| Crystal | Space group | System | Method | Remark | Result | lab value |
|---|---|---|---|---|---|---|
| TaNbSi2C4 | P3m1 | -3% biaxial strain in the (10-10) plane | LDA | doubtful | near-Fermi-level density of states (DOS, window half-width ≈ 0.2 eV) 0.334 states/eV per atom | - |
| CaSrNCl | #164 | - | r2SCAN | - | CBM effective mass 0.76 m0 | - |
| Y4Sc | I4/m | - | r2SCAN+SOC | - | calculated VBM–CBM gap 0.00 eV | - |
| AlCdSbTe | #160 | keeping the ZnAlSbTe lattice | TASK | - | calculated VBM–CBM gap 2.51 eV | - |
| BiLi2SbO4 | #10 | - | HSE06 | - | calculated VBM–CBM gap 1.25 eV | - |
| CuTaGeSi | #129 | - | LDA | - | near-Fermi-level density of states (DOS, window half-width ≈ 0.2 eV) 0.226 states/eV per atom | - |
| GaIn4P4As | #119 | at a pressure of 0.5 GPa | HSE06 | without LO-TO splitting | highest optical phonon frequency at Γ 349 1/cm | - |
| NaFr2H3 | #139 | - | PBEsol | without LO-TO splitting | highest optical phonon frequency at Γ 809 1/cm | - |
| GeSiC | #156 | at a pressure of 9 GPa | LDA | - | near-Fermi-level density of states (DOS, window half-width ≈ 0.2 eV) 0.189 states/eV per atom | - |
| beta-GaCo | - | sheared by +2.25% between the [001] and [110] axes | optB88-vdW | without LO-TO splitting | highest optical phonon frequency at Γ 239 1/cm | - |
| ZnAg2Ca3 | #65 | - | PBEsol | - | calculated VBM–CBM gap 0.00 eV | - |
| VIr3 | P63/mmc | - | WC | doubtful | near-Fermi-level density of states (DOS, window half-width ≈ 0.2 eV) 0.390 states/eV per atom | - |
| SnBa3Te4 | #221 | - | LDA | - | E_f -1.36 eV per atom | - |
| Ga5NAs4 | #82 | - | r2SCAN | - | directionally averaged hole effective mass (harmonic mean) 0.144 m0 | - |
| AuTiB | #63 | - | HSE06 | without LO-TO splitting | highest optical phonon frequency at Γ 846 1/cm | - |
| Na6OTe2 | #164 | - | vdW-DF3-opt2 | - | volume 23.1 Å^3/atom | - |
| Ni2Y | #227 | in the CmNi2 lattice | PBEsol | - | nearest-neighbor distance averaged over all atoms 2.634 angstrom; mean distance between the yttrium site and the 16 closest atoms 2.953 angstrom | - |
| Cu2SnCl6 | R3 | +3% biaxial strain in the (0001) plane, other dimensions held | r2SCAN+D3(BJ) | - | softest optical mode frequency at q = 0 (negative if unstable) 60.63 1/cm | - |
| W3Hg | Pm-3n | on the lattice of Ta3Hg | HISS | without LO-TO splitting | highest optical phonon frequency at Γ 149 1/cm | - |
| Ga3In2P3O3 | #25 | - | MACE-MPA-0 (machine-learned potential) | - | volume 21.0 Å^3/atom | - |
| Fe3Mn2 | #69 | - | HSE06 | doubtful: it relaxed to a cell whose proportions differ from the given one's by over 8% | E_f 0.16 eV per atom | - |
| SnGe2SiTe8 | #81 | - | TASK | - | CBM effective mass 0.40 m0 | - |
| Ta2W3Mo4 | P-3m1 | - | BEEF-vdW | - | volume 16.4 Å^3/atom | - |
| Ga2BaB2O7 | #155 | - | PBEsol | doubtful | directionally averaged hole effective mass (harmonic mean) 8.292 m0 | - |
| ZnHgSSe | #160 | ε_biax = -1.5% in the (0001) plane | r2SCAN | - | volume 23.8 Å^3/atom | - |
| CN | Pnnm | - | PBEsol | without LO-TO splitting | highest optical phonon frequency at Γ 1328 1/cm | CN (Pbca): highest zone-centre phonon 2340 cm⁻¹ (20 K, Raman spectroscopy) |
| CaIrO3-type magnesium metagermanate | - | ε_biax = +1% in the (010) plane | PBEsol | - | softest optical mode frequency at q = 0 (negative if unstable) 120.9 1/cm; average high-frequency dielectric constant 4.077; directionally averaged long-wavelength refractive index 2.019 | unstrained MgGeO3 (phase not stated): refractive index 1.755 (at 589 nm, middle principal value) |
| hexagonal diamond elemental tin | #194 | (0001) biaxial strain, ε∥ = -1.5%, ε⊥ = 0 | GFN1-xTB (tight binding) | - | energy difference ΔE with respect to the unstrained lattice 6.545 meV atom⁻¹; average in-plane normal stress (+ tensile, − compressive) -2.113 GPa | - |
| Mo2NbTa3 | #123 | - | HISS+SOC | - | volume 17.0 Å^3/atom | - |
| Cu3Rh2 | #166 | keeping the Au2Cu3 lattice | LAK | - | calculated VBM–CBM gap 0.00 eV | - |
| BaAg2SiS4 | I-42m | - | AM05 | - | E_f -0.86 eV per atom | - |
| AgCsAsCl6 | #5 | +1% [001] uniaxial strain | LDA | doubtful: the average over energy may be far from the value at the Fermi level itself, and can even change the other way | near-Fermi-level density of states (DOS, window half-width ≈ 0.2 eV) 0.578 states/eV per atom | - |